Simulation summary

According to r²SCAN, tetragonal HoCuAs2 [P4/nmm] has a V/N of 18 Å^3/atom. In the lab, it shows a volume of 18.34 Å³/atom (diffraction). According to r²SCAN, orthorhombic RbSrCl3 [Pnma] has a V/N of 34 Å^3/atom. According to MS-B86bl, orthorhombic Hf4Zr2AlAs2 [Amm2] has a V/N of 20 Å^3/atom. At the PBEsol level, hexagonal MgTi5 [P-6m2] shows a V/N of 17 Å^3/atom. According to r²SCAN, monoclinic Hg8S6TeSe [Cm] has a V/N of 28 Å^3/atom. At the r²SCAN level, tetragonal Co4Ga3Al [P4/mmm] shows a V/N of 11 Å^3/atom. At the r²SCAN level, rhombohedral Ta3Nb3Pt2 [R32] shows a V/N of 17 Å^3/atom. According to PBEsol, monoclinic HfTaNb4B8 [C2/m] has a V/N of 10 Å^3/atom. At the rVV10 level, Ta2WVS8 [Pmm2] shows a V/N of 19 Å^3/atom. According to PBEsol, trigonal In8P7N [P3m1] has a V/N of 24 Å^3/atom. At the BEEF-vdW level, orthorhombic ZrTiTaGe2 [Cmmm] shows a V/N of 17 Å^3/atom. According to PET-MAD-S 1.6 (machine-learned potential), orthorhombic Hf2B3 [Cmcm] has a V/N of 11 Å^3/atom. According to PBEsol, hexagonal ScTiNi [P-62m] has a V/N of 16 Å^3/atom. According to r²SCAN, trigonal HgBi2 [P-3m1] has a V/N of 34 Å^3/atom. At the PBEsol level, tetragonal Tb2BiO2 [I4/mmm] shows a V/N of 20 Å^3/atom. At the PBEsol level, orthorhombic Ru3Co2RhAl6 [Cmmm] (remark: doubtful: it relaxed to a cell whose proportions differ from the given one's by over 8%) shows a V/N of 13 Å^3/atom.